Computed values

We ran AM05 on hcp cadmium (+1% equibiaxial strain in (0001)) (remark: without LO-TO splitting) and found that its highest zone-center phonon frequency is 127 cm-1. We ran PET-OMat-S (machine-learned potential) on magnesium silicon nitride (P3m1, No. 156) (remark: without LO-TO splitting) and found that its highest zone-center phonon frequency is 1012 cm-1. Experiment gives MgSiN2 (wurtzite-derived orthorhombic, Pna21) a highest zone-centre phonon of 1026 cm⁻¹ (powder, Raman). When Sr₂CaMoO₆ (Fm3̄m, No. 225) is calculated with PBEsol (remark: without LO-TO splitting), the highest zone-center phonon frequency is 850 cm-1. We ran PBEsol on TiO2-II (Pbcn) (-1% uniaxial strain along [001]) (remark: without LO-TO splitting) and found that its highest zone-center phonon frequency is 808 cm-1. Experiment gives unstrained TiO2 (rutile, P42/mnm) a highest zone-centre phonon of 826 cm⁻¹ (single crystal, B2g mode).